{"formula": "Hf₂RuNi", "sg": "P4/mmm, No. 123", "case": "+2% biaxial strain in the (001) plane", "xc": "DFT-PBEsol", "calculated Eg [eV]": 0.00}
{"formula": "ordered In₀.₂₅Ga₀.₇₅Se₀.₅S₀.₅", "sg": "P3m1, No. 156", "case": "-1.5% biaxial strain in the (0001) plane", "xc": "PBE0", "calculated Eg [eV]": 2.75}
{"formula": "ordered In₀.₆Al₀.₄As", "sg": "R3m, No. 160", "case": "+2% biaxial strain in the (0001) plane", "xc": "DFT-HSE06", "calculated Eg [eV]": 0.92}
{"formula": "ordered LiGa₀.₅Al₀.₅O₂", "sg": "C2/m, No. 12", "xc": "DFT (LDA)", "calculated Eg [eV]": 4.78}
{"formula": "α-Si₃N₄", "sg": "P31c, No. 159", "case": "-1% biaxial strain in the (0001) plane", "xc": "DFT-PBE", "calculated Eg [eV]": 4.85, "measured": "unstrained Si3N4 (P31c): optical gap 5.6 eV (powder, diffuse reflectance edge)"}
{"formula": "PdPt₅GeSi₅", "sg": "Pm, No. 6", "xc": "DFT-PBEsol", "calculated Eg [eV]": 0.00}
{"formula": "zinc-blende CdS", "sg": "F-43m", "case": "+0.75% biaxial strain in the (111) plane", "xc": "WC", "calculated Eg [eV]": 0.92, "measured": "unstrained CdS (sphalerite, F-43m): band gap 2.4 eV"}
{"formula": "TiNiIn", "sg": "Amm2, No. 38", "case": "on the lattice of TiNiAl", "xc": "DFT (LDA)", "calculated Eg [eV]": 0.00}